Computed values

TiWCN in P3m1
functional: MACE-MPA-0 (machine-learned potential)
E_form: -0.62 eV atom⁻¹

Cu2Al5 in P-1, (010) surface, 17.0 Å film
functional: DFT (LDA)
DOS within ~0.2 eV of EF: 0.411 states/eV per atom

MgSiN2 in P3m1, (11-20) surface, 7.8 Å film
functional: HSE06@PBE
calculated minimum direct band gap: 2.976 eV
observed: MgSiN2 (Pna21): smallest direct gap 6.35 eV (film, optical transmittance)

ordered NiP₀.₅As₀.₅ in P6̄m2, (112̄0)-oriented surface, 8.7 Å thick
functional: rVV10
remark: doubtful: it includes the strain energy of another functional's geometry
surface energy per unit area: 1.08 J m⁻²

ordered Hf₀.₅Zr₀.₅Ge₀.₅Si₀.₅O₄ in I4̄
functional: DFT-PBEsol
ε(0): 16.6

germanium(II) selenide, freestanding sheet
functional: DFT-PBE
EA: 3.39 eV

fluorite-type Al2Cu in Fm-3m, Mn substituting for Cu, 1 in 8
functional: DFT-PBEsol
cell length a: 5.743 Å
⟨d⟩ from the doped site to its 8 NNs: 2.454 Å
relative variation of the volume per atom: 0.611 %

SnGeSiN₄ in Pm
functional: DFT-PBEsol
remark: doubtful
E_form: -0.26 eV atom⁻¹

gallium monotelluride in P3̄m1, Si atom occupying a Ga lattice site (SiGa), site fraction 1/18
functional: DFT-PBE
cell length a: 4.093 Å
c lattice constant: 7.172 Å
⟨d⟩ from the doped site to its 6 NNs: 2.890 Å
relative variation of the volume per atom: -0.421 %

AlSc₂N₃ in Immm
functional: DFT-r2SCAN
θD from the mean sound velocity: 936.4 K

NaLiTa2O6 in R3, Mg substituting for Na, 1 in 4
functional: DFT-PBEsol
remark: doubtful
total spin moment ms of the cell: 0.172 μ_B
largest single-site spin moment (m_max): 0.056 μ_B

Zn₂CdTe₃ in P3m1, (112̄0)-oriented surface, 8.7 Å thick
functional: PBE0@PBE
EA: 2.79 eV

Ti₂CN in R3̄m
functional: DFT-PBE
volume per atom: 9.9 Å³ per atom

ordered Sn₀.₅Ge₀.₅Te₀.₂₅Se₀.₇₅, freestanding sheet
functional: DFT-PBE
mean nearest-neighbour (NN) spacing: 2.666 Å
thickness between the outermost atoms: 2.771 Å
cell length a: 8.307 Å
cell parameter along the b axis: 9.324 Å
average distance from Se to its 3 nearest neighbors: 2.708 Å
average distance from Te to its 3 nearest neighbors: 2.908 Å

Li₄Cl₃F in Pm3̄m
functional: PET-OMAD-S (machine-learned potential)
volume per atom: 14.6 Å³ per atom

NiCoGeSi in P2₁/m, (001)-oriented surface, 5.9 Å thick
functional: optB88-vdW
electron work function: 4.43 eV